Benchmark for Hg3(AsO4)2 (P21/c)

Formation energy. Experiment gives -1271 kJ/mol, or -1.0133 eV/atom (formation enthalpy, 298 K). Calculations give -0.946 eV/atom with r²SCAN and -0.989 eV/atom with r²SCAN+rVV10.

Volume. Measurements give 14.58 Å³/atom (298 K, diffraction). Calculations give 14.82 Å³/atom with r²SCAN and 14.4 Å³/atom with r²SCAN+rVV10.